Simulation summary

NiTe, two-dimensional crystal / rVV10 (remark: doubtful) / workfunction: 4.73 eV
Ti₆TlInN₂ (space group No. 123), superlattice with a 1 + 1 repeat / GGA-PBEsol / D(E) averaged from about 0.4 eV below to about 0.4 eV above EF: 1.094 states/eV per atom
Ba2AgIrS4 (space group Amm2), 2 + 2 superlattice / r2SCAN meta-GGA / density: 5.621 g cm⁻³ / mean nearest-neighbour (NN) spacing: 2.599 Å / unit-cell edge length a: 11.02 Å / b-axis length: 6.939 Å / unit-cell parameter c: 10.86 Å / average distance from Ir to its 4 nearest neighbors: 2.349 Å
MnFePt₂Ni₄ (space group No. 115), superlattice with a 1 + 1 repeat / r2SCAN meta-GGA / ΔHf: -0.26 eV/atom
LiCuGeSe3 (space group P1), 2 + 2 superlattice / GGA-PBEsol / cell volume per atom: 22.1 A^3/atom
Ni₄In₃Sn₃ (space group No. 13), superlattice with a 2 + 2 repeat / PET-OMat-S (machine-learned potential) / polycrystalline shear modulus in the Voigt-Reuss-Hill approximation: 29.21 GPa / VRH Young's modulus: 78.95 GPa / Poisson's ratio (Hill): 0.352 / isotropic aggregate VP: 3.905 km/s / transverse acoustic velocity vT in polycrystalline form: 1.868 km/s / Debye temperature from elastic constants: 236.2 K
ZrTiGaC (space group No. 6), superlattice with a 1 + 1 repeat / SG4 (remark: doubtful: it includes the strain energy of another functional's geometry) / ΔHf: -0.78 eV/atom
L10 NiPt / EAM (force field) / cell volume per atom: 12.6 A^3/atom
SrH₂S₂, two-dimensional crystal, bilayer, 180° twist, H on top of S / PET-OMAD-S+D3(BJ) (machine-learned potential) / interlayer binding energy Eb of the two sheets: 0.334 J/m2
Ni₃Cu (space group No. 12) / TM / D(E) averaged from about 0.4 eV below to about 0.4 eV above EF: 1.137 states/eV per atom / spin polarization near EF: -59.18 % / maximum site-projected spin moment: 0.567 μ_B
BaSrAu₃Al₄As (space group No. 115), superlattice with a 2 + 2 repeat / r2SCAN meta-GGA / calculated band gap: 0.00 eV
CdPbAsP (space group I212121), 1 + 1 superlattice / r2SCAN meta-GGA / cell volume per atom: 28.5 A^3/atom
SrPt3C (space group P4mm) / vdW-DF3-opt1 (remark: doubtful: it includes the strain energy of another functional's geometry) / ΔHf: -0.26 eV/atom
wurtzite HgTe (space group P63mc) / r2SCAN meta-GGA / second-order elastic constant C44: 11.05 GPa / Poisson's ratio (Hill): 0.349 / isotropic aggregate VP: 2.738 km/s / transverse acoustic velocity vT in polycrystalline form: 1.320 km/s / Debye temperature from elastic constants: 134.2 K [lab value: HgTe (F-43m): Poisson's ratio 0.344 (isotropic average of measured elastic constants), longitudinal speed of sound 2.76 km/s (298 K), Debye temperature 147.5 K (calorimetric, limit T to 0 K)]
ordered CaCd₀.₅Zn₀.₅SeS (space group No. 25), superlattice with a 1 + 1 repeat / GGA-PBEsol / cell volume per atom: 27.6 A^3/atom
MnCdSe2 (space group P-6m2), 4 + 4 superlattice / GGA-PBEsol (remark: not the ground state) / cell volume per atom: 20.2 A^3/atom